First-principles data

- TaLaO4 (C2/c, #15): DFT-LDA calculated band gap 3.92 eV
- ZrZnI6 (R3, #146), +1.5% [11-20]/[1-100] shear strain: PBE+D3(BJ) hole mass (harmonic mean over directions) 0.778 m_e, energy relative to the unstrained cell 0.240 meV/atom, shear stress 0.129 GPa
- VPrO3 (Pm-3m, #221): PBEsol+U (remark: doubtful: the cell isn't fully relaxed) volume 11.1 Å³ per atom [measured: volume = 11.77 Å³/atom (diffraction)]
- AlGaAsSb (R3m, #160), uniaxially strained by +1.5% along [0001]: PET-OMAD-S (machine-learned potential) volume 25.8 Å³ per atom
- Lu2YLaO6 (P4/mmm, #123): DFT (PBEsol) calculated smallest direct gap 1.084 eV
- laurite (RuS2), uniaxially strained by -4.5% along [111]: GW (G0W0@PBE) calculated band gap 0.59 eV [measured: unstrained RuS2 (Pa-3): band gap = 1.4 eV]
- K2CaC2O6 (R-3m), -1% biaxial strain in the (10-10) plane: DFT (PBEsol) lowest optical phonon at the zone centre (negative if imaginary) 63.28 cm⁻¹, mean electronic relative permittivity 2.630, long-wavelength refractive index (mean over directions) 1.622 [measured: unstrained K2CaC2O6 (R-3m): refractive index = 1.605 (at 589 nm, in the basal plane)]
- Ta2O5 (Cmmm, #65), uniaxially strained by -2.4% along [001]: GW (G0W0@PBE) calculated smallest direct gap 4.194 eV [measured: unstrained Ta2O5 (Amm2): band gap = 4.0 eV (powder, diffuse reflectance)]